DFT results

r2SCAN+rVV10 predicts that LiPd2Ni9 [P-3m1] has a volume per atom of 11.3 Å3/atom.

GGA-PBEsol gives ordered Mg0.5Cd0.5Te [P-4m2, No. 115] (biaxial ε_∥ = +1.2%, (001) plane) a volume per atom of 34.1 Å3/atom.

r²SCAN predicts that ordered SnS0.4Se0.4Te0.2 [R3m, No. 160] (biaxial ε_∥ = -2.4%, (10-10) plane) (remark: doubtful: the cell's symmetry or starting geometry may have kept it from a lower structure) has a volume per atom of 26.7 Å3/atom.

HSE gives yttrium digermanate [C2/m, No. 12] (biaxial ε_∥ = +1%, (001) plane) a volume per atom of 14.2 Å3/atom. Experiment gives unstrained Y2Ge2O7 (P43212) a volume of 13.01 Å³/atom (295 K, diffraction).

rev-vdW-DF2 gives germanium(II) sulfide [Cmc21, No. 36] a volume per atom of 21.0 Å3/atom. As measured, GeS (Pnma) has a volume of 20.54 Å³/atom (diffraction).

r2SCAN+D4 gives 8H-carborundum [P63mc, No. 186] (external pressure of 2 GPa) a volume per atom of 10.2 Å3/atom. In experiments on SiC (8-layer polytype, P63mc) at ambient pressure, the volume is 10.34 Å³/atom (diffraction).

HSE predicts that CsRbLi3Br5 [Cm] has a volume per atom of 30.8 Å3/atom.

r²SCAN gives AgMgBi [C2/m] a volume per atom of 25.0 Å3/atom.

SevenNet-l3i5 (machine-learned potential) predicts that CaYLiS3 [C2/m] has a volume per atom of 21.4 Å3/atom.

PET-OMat-S (machine-learned potential) gives GeLaPt [I41md, No. 109] a volume per atom of 23.4 Å3/atom.

r2SCAN+rVV10 predicts that GaGeSbSe [P3m1, No. 156] has a volume per atom of 27.3 Å3/atom.

GAM predicts that ordered ZnS0.5Te0.5 [P3m1, No. 156] has a volume per atom of 25.9 Å3/atom.